Q: What does PBE give for a 2D slab of Sb2S3 (+1% biaxial strain in its plane)?
A: The mean distance to the nearest neighbour is 2.499 Å, the height between the outermost atoms is 6.650 Å, the shortest distance from Sb to its first shell of neighbours is 2.468 Å and the longest distance from Sb to its first shell of neighbours is 2.862 Å.

Task: estimate the PBEsol result for GeSiO4 (Cmmm) (+2% biaxial strain in the (100) plane).
Answer: energy relative to the unstrained cell 13.40 meV/atom and mean in-plane stress, positive in tension 12.46 GPa

Task: estimate the PBE result for Si2CGe (Cm).
Answer: lattice constant a 11.51 Å, lattice constant b 3.444 Å, lattice constant c 6.248 Å, density 3.828 g/cm³, mean distance to the nearest neighbour 2.042 Å and β of the conventional cell 99.53 °

Q: What does PW91 give for B2 TiCu?
A: The calculated band gap is 0.00 eV.

Task: estimate the LDA result for Ca2NH (P-3m1).
Answer: lowest optical phonon at the zone centre (negative if imaginary) 190.2 cm⁻¹

Task: estimate the PBE result for zirconium vanadium nitride (ZrVN2) (P-6m2).
Answer: formation energy -1.22 eV per atom

Experiment gives CrSBr (Pmmn) an ordered moment of 3.09 μB (for Cr, at 1.8 K, by neutron diffraction, on a powder).
Q: What does LDA give for CrSBr (Pmmn) (+1.6% uniaxial strain along [001])?
A: The largest spin moment on one atom is 2.670 μB, the energy relative to the unstrained cell is 0.359 meV/atom and the uniaxial stress, positive in tension is 0.337 GPa.

Task: estimate the WC result for AuInSn2 intermetallic (P-6m2).
Answer: formation energy -0.08 eV per atom

Task: estimate the MACE-MPA-0 (machine-learned potential) result for Li3Ag intermetallic (Fm-3m).
Answer: volume 17.2 Å³ per atom

Q: What does PBE+D3(BJ) give for Mo2ReS6 (P3m1) (at 2 GPa)?
A: The volume is 16.5 Å³ per atom.

Q: What does PET-OMat-S (machine-learned potential) give for TiPd3 intermetallic (Pm-3m) (on the lattice of TiRh3) (remark: without LO-TO splitting)?
A: The highest zone-center phonon is 238 cm⁻¹.

In the lab, unstrained ZrO2 (phase not stated) shows an electronic permittivity of 4.8 (from refractive index squared) and a refractive index of 2.2 (at 633 nm).
Q: What does PBE give for zirconium oxide (ZrO2) (Pbcn) (on the lattice of TiO2)?
A: The lowest optical phonon at the zone centre (negative if imaginary) is -111.6 cm⁻¹, the mean electronic relative permittivity is 5.463 and the long-wavelength refractive index (mean over directions) is 2.337.

Task: estimate the revPBE result for a 2D slab of VOBr.
Answer: work function 5.04 eV

In experiments on ZrSiO4 (zircon, I41/amd), the formation enthalpy is -2033.4 kJ/mol (298 K).
Q: What does PBEsol give for ZrSiO4 (Fmmm)?
A: The formation energy is -3.00 eV per atom.

Task: estimate the PBEsol result for IrCo2Ga3 (P4/mmm).
Answer: lattice constant a 2.925 Å, lattice constant c 8.603 Å, density 11.72 g/cm³, mean distance to the nearest neighbour 2.493 Å, shortest distance from Ga to its first shell of neighbours 2.469 Å and longest distance from Ga to its first shell of neighbours 3.154 Å

Q: What does PBE+U give for MnSnF4 (C2/c)?
A: The calculated gap between filled and empty bands at the mesh's k-points, which can be wider than the band gap (0 if under 0.1 eV) is 3.42 eV.

Task: estimate the SevenNet-0 (machine-learned potential) result for Fe4CoNi3 intermetallic (I4/mmm) (+3% uniaxial strain along [001]).
Answer: volume 11.4 Å³ per atom

In experiments on AlIn3P4 (alloy, P63mc), the band gap is 2.05 eV (nanostructure, 300 K, cathodoluminescence).
Task: estimate the GW (G0W0@PBEsol) result for aluminum indium phosphide (AlIn3P4) (P-43m) (-1% uniaxial strain along [110]).
Answer: calculated band gap 1.79 eV

Experimentally, unstrained CoSi2 (Fm-3m) has a volume of 12.87 Å³/atom (diffraction).
Q: What does LDA give for CaF2-type CoSi2 (+1.6% biaxial strain in the (110) plane)?
A: The volume is 12.5 Å³ per atom.

Task: estimate the r²SCAN result for Hf3GeO8 (P-4m2).
Answer: calculated band gap 1.68 eV

Q: What does GFN1-xTB (tight binding) give for B4P2AsSb (Pmm2) (+2% uniaxial strain along [001], other dimensions held)?
A: The lowest optical phonon at the zone centre (negative if imaginary) is 114.3 cm⁻¹.

Task: estimate the PBEsol result for orthorhombic CrB (remark: without LO-TO splitting).
Answer: highest zone-center phonon 841 cm⁻¹

Task: estimate the PBEsol result for WRuN2 (Cc).
Answer: mean distance from the Ru site to its 6 nearest neighbours 2.266 Å

Task: estimate the rVV10 result for AlB3N4 (C2/m) (-1% biaxial strain in the (001) plane).
Answer: lattice constant a 9.044 Å, lattice constant b 5.217 Å, mean distance to the nearest neighbour 1.497 Å, shortest distance from N to its first shell of neighbours 1.439 Å and longest distance from N to its first shell of neighbours 1.541 Å

Task: estimate the PBEsol result for M-type LuTaO4 (C2/c) (remark: without LO-TO splitting).
Answer: highest zone-center phonon 808 cm⁻¹

Task: estimate the PET-MAD-S 1.6 (machine-learned potential) result for lithium indium selenide (LiInSe2) (P3m1).
Answer: volume 26.3 Å³ per atom

Q: What does PBEsol give for HfZr3O8 (P-4m2) (-1% uniaxial strain along [110])?
A: The energy relative to the unstrained cell is 1.574 meV/atom and the uniaxial stress, positive in tension is -4.408 GPa.

Q: What does rev-vdW-DF2 give for ZrSi2C2Sn (P3m1)?
A: The volume is 15.1 Å³ per atom.

Task: estimate the r²SCAN result for Li2PdO2 (Immm) (on the lattice of Li2CuO2).
Answer: calculated band gap 1.69 eV

Q: What does PBEsol give for HfGeSi4N8 (Pm)?
A: The shortest distance from Hf to its first shell of neighbours is 1.950 Å and the longest distance from Hf to its first shell of neighbours is 2.034 Å.

Q: What does r²SCAN give for Na2CO3 (C2/m)?
A: The calculated band gap is 4.91 eV.

Task: estimate the MACE-MPA-0 (machine-learned potential) result for Mg2TiSiO6 (R3) (+3% uniaxial strain along [0001]).
Answer: energy relative to the unstrained cell 6.543 meV/atom and uniaxial stress, positive in tension 7.064 GPa